First-principles data

Zr3GeO8 in Pmm2 by DFT-LDA -> calculated E_gap 2.12 eV
K2AuGaI6 in P4/mmm by DFT (PBE) -> theoretical density 4.666 g/cm3, mean distance to the closest neighbouring atom 3.097 angstrom, a-axis length 5.824 angstrom, unit-cell edge length c 11.61 angstrom, ⟨d⟩ from the Ga site to its 6 NNs 2.867 angstrom
MgO3Zn2 in P3m1, no. 156 by GLLB-SC -> calculated minimum vertical band gap 3.005 eV [experiment: MgO3Zn2 (alloy, P63mc): band gap 3.99 eV (film, optical transmission)]
ZrTi3Si3Ge in Pm, -1.2% biaxial strain in the (001) plane by DFT (PBEsol) -> average DOS within approximately ±0.2 eV of the Fermi level 0.300 states/eV per atom, E_strained − E_unstrained 3.967 meV atom⁻¹, mean in-plane normal stress in the tension-positive convention -3.338 GPa
FePb2TaO6 in Fm-3m by r2SCAN meta-GGA (remark: not the ground state; doubtful: it includes the strain energy of another functional's geometry) -> E_form -2.06 eV/atom
CeRu2Si2 in I4/mmm, no. 139, -0.5% (001) biaxial strain by r2SCAN meta-GGA (remark: doubtful) -> average DOS within approximately ±0.2 eV of the Fermi level 1.070 states/eV per atom
GeSi in R3m, no. 160 by DFT-LDA -> mean atomic volume 20.6 Å³ per atom
LuNi3Sb3Y2 in P3m1, no. 156 by DFT (PBE) -> mean atomic volume 21.1 Å³ per atom
orthorhombic nickel germanide in Pnma, no. 62, -1.6% (100) biaxial strain by DFT (PBEsol) -> largest Ge–ligand distance in the first coordination shell 2.466 angstrom, relative change in the (100) interplanar spacing 1.845 %
niobium(V) oxide in Pbam, no. 55, -0.75% (010) biaxial strain by DFT (PBE) -> a-axis length 5.683 angstrom, length of lattice vector b 12.13 angstrom, unit-cell edge length c 3.558 angstrom, theoretical density 3.601 g/cm3, mean distance to the closest neighbouring atom 1.855 angstrom, shortest bond length from Nb to its first coordination sphere 1.801 angstrom [experiment: unstrained Nb2O5 (phase not stated): density 4.47 g/cm³ (theoretical (fully dense))]
Mo3Te8W in P-6m2, no. 187, uniaxially strained by +3% along [1-100] by rVV10 -> direction-averaged hole mass m_h (harmonic mean) 1.404 m0, E_strained − E_unstrained 7.377 meV atom⁻¹, stress along the uniaxial loading direction (positive for tension) 2.903 GPa
zirconium pentatelluride in Cmcm, no. 63, uniaxially strained by +1% along [100] by PBE+D3(BJ) -> E_strained − E_unstrained 0.760 meV atom⁻¹, stress along the uniaxial loading direction (positive for tension) 0.760 GPa
As2Ga3P in P3m1, no. 156 by AM05 -> conduction-band effective mass 0.05 m0
ClO4Y3 in P4/mmm, no. 123 by MACE-MPA-0 (machine-learned potential) -> E_form -3.36 eV/atom
C15 Ni2Zr by DFT (PBE) -> mean atomic volume 14.1 Å³ per atom [experiment: volume 13.78 Å³/atom (diffraction)]
SnSi3C2Ge2 in Pmm2 by DFT (PBE) -> E_form 0.39 eV/atom
SnGe4SeTe4 in R3m by HSEsol -> calculated minimum vertical band gap 0.670 eV
O2SbTl in P4mm, no. 99, -1.5% (001) biaxial strain by PBEsol+D3(BJ) -> mean atomic volume 16.9 Å³ per atom
tetragonal yttrium oxychloride, +1.5% (001) biaxial strain by DFT (PBEsol) -> relative change in the (001) interplanar spacing -1.899 %
titanium(IV) sulfide in P-3m1, no. 164, -1.2% (0001) biaxial strain by GFN1-xTB (tight binding) (remark: doubtful: it relaxed to a cell whose proportions differ from the given one's by over 8%) -> mean atomic volume 17.0 Å³ per atom [experiment: unstrained TiS2 (P-3m1): volume 19.14 Å³/atom (diffraction)]
GePt2Si in P21/m, no. 11 by DFT (PBE) -> mean atomic volume 16.2 Å³ per atom
hafnium diselenide, isolated sheet by DFT (PBEsol) -> conduction band minimum below the vacuum level 5.06 eV
AlInN2 in P3m1, no. 156, uniaxially strained by +1% along [0001] by AM05 -> calculated minimum vertical band gap 0.508 eV [experiment: Al0.5In0.5N (alloy, wurtzite, P63mc): optical gap 2.56 eV (film, sputtered on sapphire, degenerate n-type 10^20-10^21 cm-3, Burstein-Moss shifted)]
C2SiZr in P63mc, no. 186 by GLLB-SC -> calculated E_gap 1.81 eV